First-principles data

formula; space group; system; theory; calculated direct gap E_g,dir [eV]; experiment
Zn4SeS3; P-43m; at 10 GPa; rSCAN; 2.739; -
titanium orthosilicate; Cmmm, no. 65; -; PBE0; 3.409; -
cinnabar (mercuric sulfide); P3_221, no. 154; -2.25% biaxial strain parallel to (10-10); PBE+D3; 1.168; unstrained HgS (hexagonal, P3121): band gap = 2.0 eV (300 K)
GaSe; -; sheet, -2% biaxial strain in its plane; HSE06@PBE; 3.607; -
Ga6AlP7; R3m, no. 160; under uniaxial strain of +2% in the [11-20] direction; PBE; 1.440; -
stishovite (silicon dioxide); P4_2/mnm, no. 136; under uniaxial strain of -2.4% in the [110] direction; GW (G₀W₀@LDA); 8.235; unstrained SiO2 (P42/mnm): optical gap = 8.75 eV (single crystal, 290 K, optical absorption threshold)
SnZrO3; R3m; -1% biaxial strain in the (0001) plane; HSE06; 3.698; -
Mg3Zn2CdSe6; P31m, no. 157; -; HSEsol; 2.520; -